PET-OMat-S+D3(BJ) (machine-learned potential) gives Ga2PAs in R-3m a bulk modulus of 67 GPa. GGA-PBEsol predicts that ZrCo3 intermetallic in Pm-3m (in the unit cell of ZrIr3) has a bulk modulus of 71 GPa. PET-OMat-S (machine-learned potential) gives BaWAs3 in C2/m a bulk modulus of 35 GPa. EAM (force field) predicts that Pt5Ni4 intermetallic in C2/m has a bulk modulus of 222 GPa. PET-OMat-S (machine-learned potential) predicts that gallium tantalum niobium oxide (Ga2TaNbO8) in Cmmm (under 6 GPa) has a bulk modulus of 215 GPa. r2SCAN+rVV10 gives rock-salt RbH in Fm-3m a bulk modulus of 13 GPa. Experimentally, it has a bulk modulus of 10 GPa (powder, high-pressure X-ray diffraction). PET-OMat-S (machine-learned potential) gives In5AlN4P2 in P3m1 a bulk modulus of 91 GPa. PET-OMAD-S (machine-learned potential) gives Ta2TiSi2C5 in P3m1 (ordered, space group P3m1, 30% unlike pairs) a bulk modulus of 195 GPa. PET-OMat-S (machine-learned potential) gives tetragonal La2CoO4 in I4/mmm a bulk modulus of 97 GPa. PET-OMat-S (machine-learned potential) gives Nb4Mo intermetallic in I4/m a bulk modulus of 184 GPa. GGA-PBEsol predicts that MgZn3Hg2S6 in P1 has a bulk modulus of 68 GPa. r2SCAN+D3(BJ) predicts that Ti5SSe9 in P3m1 has a bulk modulus of 37 GPa. SOGGA11 gives gadolinium copper oxide (GdCuO2) in R-3m a bulk modulus of 99 GPa. PET-OMat-S (machine-learned potential) predicts that LuNiPb intermetallic in P63mc has a bulk modulus of 79 GPa. HSE predicts that LaCo2Zn2 intermetallic in I4/mmm (in the unit cell of LaPt2Zn2) has a bulk modulus of 53 GPa. SevenNet-0 (machine-learned potential) predicts that V2Fe2Co3 in R3m has a bulk modulus of 215 GPa.